When NiLaSb (space group P6₃/mmc, #194) is calculated with r²SCAN, the magnetic moment is 0.00 μB per atom. We ran r²SCAN on MgSrPF (space group R-3m, #166) and found that its volume is 20.7 Å³ per atom. We ran r²SCAN+rVV10 on MgSeO₃ (space group P-1, #2) and found that its volume is 11.8 Å³ per atom. When a (110)-oriented surface of Ni₄MnMg (space group F-43m, #216) is calculated with r²SCAN, the surface energy is 1.99 J/m². When RhSb3 (space group Im-3) (no spin) is calculated with r²SCAN+rVV10, the density is 7.79 g/cm³, the cohesive energy is 3.99 eV/atom and the states at Fermi level is 0.003 per eV per atom. In experiments on RhSb3 (Im-3), the density is 7.96 g/cm³ (X-ray density). When SnIn₂O₅ (space group Pbcn, #60) is calculated with r²SCAN+rVV10, the magnetic moment is 0.00 μB per atom. We ran r²SCAN on alpha-ThSi2-type LaSi2 (space group I41/amd) and found that its calculated band gap is 0.00 eV. Measurements on LaSi2 (I41/amd) find a band gap of 0 eV (a metal, no gap). When Zn₂Ba₃O₅ (space group P2₁/m, #11) is calculated with r²SCAN+rVV10, the calculated least direct gap is 2.72 eV. We ran r²SCAN on FeCrSc₂C₄ (space group P-6m2, #187) and found that its volume is 10.4 Å³ per atom. We ran r²SCAN on W₄TaC₅ (space group Amm2, #38) and found that its magnetic moment is 0.00 μB per atom. We ran r²SCAN+rVV10 on CuInSe2 (space group P3m1) and found that its mass that the first step takes up as O2 is 7.1 %. When SnFeSe₃ (space group P-1, #2) is calculated with r²SCAN+rVV10, the magnetic moment is 0.00 μB per atom. We ran r²SCAN on RhLaB (space group P2₁3, #198) and found that its formation energy is -0.55 eV per atom. When Cu₂Mn₆MgBa₃As₆Te₂ (space group Imm2, #44) is calculated with HSE06, the calculated least direct gap is 0.33 eV. We ran r²SCAN on the (100) surface of MnCo8 (space group I4/mmm) and found that its surface energy is 2.54 J/m². When AlAg₅S₄ (space group P2₁2₁2₁, #19) is calculated with r²SCAN+rVV10, the volume is 19.9 Å³ per atom. When Nd2EuVSe6 (space group Pnnm) is calculated with r²SCAN, the density is 6.46 g/cm³, the energy above competing phases is 40 meV/atom and the states at Fermi level is 0.62 per eV per atom. We ran r²SCAN on a (221)-oriented surface of Ni₈Ti₅Sc₃ (space group Pm-3m, #221) (nonmagnetic calculation) and found that its surface energy is 1.78 J/m². We ran HSE06 on IrRhPtBiO₆ (space group C2, #5) and found that its calculated band gap is 1.48 eV. When FeLiSe₂ (space group P4₂/mcm, #132) is calculated with HSE06, the calculated band gap is 1.55 eV. When VZrP (space group P-62m, #189) is calculated with r²SCAN, the largest atomic moment is 1.29 μB, the magnetisation is 0.34 T, the size of the spin polarisation at Fermi level is 31 % and the lead of parallel spins over the best other order is 44 meV per magnetic atom. We ran r²SCAN+rVV10 on ZnRh2SiS6 (space group Imma) and found that its formation energy is -0.75 eV per atom. When SrYO2 (space group P21/m) is calculated with r²SCAN, the formation energy is -3.11 eV per atom. When NbCrS₂ (space group Pc, #7) is calculated with r²SCAN+rVV10, the density is 5.44 g/cm³, the energy above competing phases is 152 meV/atom and the cohesive energy is 5.13 eV/atom. When Ga₃Mn₁₀Ge₃ (space group P-62m, #189) is calculated with PBEsol, the bulk modulus is 136 GPa. We ran r²SCAN on a (10-11)-oriented surface of Hf₄N₃ (space group R3m, #160) and found that its surface energy is 2.03 J/m². We ran r²SCAN on a (010)-oriented surface of Rh₃Ho₂Ge₅ (space group Ibam, #72) and found that its surface energy is 1.25 J/m². We ran r²SCAN on Mn₅Ge₃C (space group P6₃/mcm, #193) and found that its formation energy is -0.08 eV per atom. We ran r²SCAN+rVV10 on the (101) surface of stannite Cu2HgSiTe4 (space group I-42m) and found that its surface energy is 0.49 J/m². We ran r²SCAN on ZrZnBa₂S₅ (space group Cmc2₁, #36) and found that its magnetic moment is 0.00 μB per atom. When NiCo₁₂ (space group R-3, #148) is calculated with r²SCAN, the bulk modulus is 208 GPa. We ran r²SCAN on FeSi (space group P4/mmm) (remark: the magnetic order is undecided) and found that its largest atomic moment is 2.98 μB, its magnetisation is 0.00 T, its size of the spin polarisation at Fermi level is 0.00 % and its lead of parallel spins over the best other order is -0.4 meV per magnetic atom. Experimentally, FeSi (phase not stated) has a saturation moment per atom of 0.1 μB (5 K, disordered alloy, per Fe atom, magnetisation measurements).